Computed values

WC predicts that MgZnCd2O4 in P-4m2 (1 + 1 superlattice) has a formation energy of -1.58 eV per atom.
DFT (LDA) gives an atomically thin sheet of WSeTe (two layers, turned 180°, Se over Te) (remark: doubtful) an electron affinity of 3.42 eV.
PET-OMAD-S (machine-learned potential) predicts that TiTaW in Imma has a volume of 16.6 Å³ per atom.
DFT-HSE06 predicts that a sheet of CdCl2 (two layers, parallel, Cl over a deeper Cl) has a theoretical smallest direct gap of 5.171 eV.
GLLB-SC gives ordered MgTe0.5Se0.5 in P4/mmm (1 + 1 superlattice) a mean electron effective mass of 0.28 electron masses.
DFT (LDA) gives VSnSe2S2 in Pm (1 + 1 superlattice) a density of states within about 0.4 eV of the Fermi level of 0.556 states/eV per atom, a spin polarisation near the Fermi level of 14.67 % and a largest spin moment on one atom of 0.350 μB.
MEAM (force field) gives B2 CrFe (1 + 1 superlattice) a shear modulus (Hill average) of 95.06 GPa, a Young's modulus (Hill average) of 243.0 GPa and a Poisson's ratio (Hill average) of 0.278.
DFT-PBEsol gives Au in Fm-3m a volume of 17.0 Å³ per atom. Measurements on it find a volume of 16.88 Å³/atom (293 K, diffraction).